First-principles data

* Ta₅Mo₃ (space group Cmmm): PBEsol theoretical band gap 0.00 eV
* Fe₆Co₄NiPt (space group C2/m): PET-OMat-S (machine-learned potential) bulk modulus 170 GPa
* ScZr₃ (space group P4/mmm): r²SCAN formation energy 0.05 eV per atom
* La2N (space group P4/mmm): r²SCAN resistivity times mean free path, ρλ (in the basal plane) 10.51 10⁻¹⁶ Ω m², resistivity times mean free path, ρλ (along c) 14.39 10⁻¹⁶ Ω m²
* Ba₂Ag₅LaSe₅S (space group Cm): r2SCAN50 theoretical band gap 4.41 eV
* SnTaF6 (space group Fm-3m): PET-OMat-S (machine-learned potential) bulk modulus 45 GPa
* Cs₂SeI₄ (space group I4/mmm), biaxially strained by -2.4% in the (001) plane: SOGGA theoretical band gap 1.46 eV
* η-AuSn₄ (space group Ccce), ε_[001] = +0.8%, uniaxial: r²SCAN volume 25.6 Å³ per atom [experiment: unstrained AuSn4 (Aea2): volume 24.84 Å³/atom (diffraction)]
* KS (space group P6₃/mmc): Hartree-Fock theoretical smallest direct gap 8.715 eV
* Ba2RuInO6 (space group Fm-3m), +0.5% biaxial strain in the (111) plane: SevenNet-0 (machine-learned potential) (remark: not the ground state) energy relative to the unstrained cell 0.518 meV/atom, mean in-plane stress, positive in tension 1.144 GPa
* FeMnNi (space group I4mm), same cell size and shape as FePdNi: r²SCAN (remark: without LO-TO splitting) highest zone-center phonon frequency 259 cm⁻¹
* MnCr₂Se₄ (space group P1̄), biaxially strained by -2% in the (001) plane: PBEsol lattice constant a 3.501 Å, lattice constant b 6.109 Å, lattice constant c 6.829 Å, density 6.237 g/cm³, mean distance to the nearest neighbour 2.477 Å, shortest distance from Mn to its first shell of neighbours 2.542 Å
* Ag₂Cu₅ (space group I4/mmm): MACE-MPA-0 (machine-learned potential) (remark: without LO-TO splitting) highest zone-center phonon frequency 221 cm⁻¹
* CdZn₄Se₄Te (space group Imm2), pressure: 2 GPa: r²SCAN lowest optical phonon at the zone centre (negative if imaginary) 33.20 cm⁻¹
* SrMgZn₂Ge₂ (space group P3̄m1), biaxially strained by -1.6% in the (0001) plane: PET-MAD-S 1.6 (machine-learned potential) volume 20.4 Å³ per atom
* AlBNAs (space group Pmm2): PET-MAD-S 1.6 (machine-learned potential) volume 12.0 Å³ per atom
* ordered Mg₀.₄Cd₀.₆S (space group R3m), pressure: 2 GPa: r²SCAN volume 23.5 Å³ per atom
* BaSrIr₂Ge₆ (space group Amm2): TPSS (remark: doubtful: it includes the strain energy of another functional's geometry) formation energy -0.57 eV per atom
* ordered Cs₀.₅Rb₁.₅Te (space group P4̄m2): PBEsol formation energy -1.00 eV per atom
* B₂PAs (space group P4̄m2): GFN1-xTB (tight binding) volume 12.5 Å³ per atom
* NaCO₃ (space group R3̄c): r²SCAN density 2.228 g/cm³, mean distance to the nearest neighbour 1.493 Å, lattice constant a 4.986 Å, mean distance from the Na site to its 6 nearest neighbours 2.372 Å
* ordered Cs₀.₅Rb₀.₅Te (space group Pmc2₁), biaxially strained by -1% in the (001) plane: DD-r2SCANH theoretical smallest direct gap 2.401 eV
* Mg4InSn (space group P4/mmm): MS-B86bl theoretical band gap 0.00 eV
* Y₂RuSi (space group Amm2): r²SCAN lowest optical phonon at the zone centre (negative if imaginary) 102.6 cm⁻¹
* CSi₃ (space group P6̄m2): GFN1-xTB (tight binding) volume 16.4 Å³ per atom
* CaEu₂Zn₂Ga (space group I4mm): PET-OMat-S (machine-learned potential) volume 25.9 Å³ per atom
* wurtzite CdS (space group P6₃mc), ε_[11̄00] = -2.25%, uniaxial: HSE06 lowest optical phonon at the zone centre (negative if imaginary) 44.53 cm⁻¹
* Nb₈Hf (space group I4/mmm): SevenNet-0 (machine-learned potential) (remark: without LO-TO splitting) highest zone-center phonon frequency 153 cm⁻¹
* Sc3GeTe2 (space group Immm), on the lattice of Sc3SiTe2: SCAN theoretical band gap 0.00 eV
* Ba₂IrO₄ (space group I4/mmm), shear strain of +3.6% between the [100] and [001] directions: HSE06 lowest optical phonon at the zone centre (negative if imaginary) 94.24 cm⁻¹
* Ni₃Si (space group P6₃/mmc): PBEsol volume 10.4 Å³ per atom
* SrRuTeO₆ (space group P312), pressure: 20 GPa: PBEsol net magnetic moment 0.22 μB per atom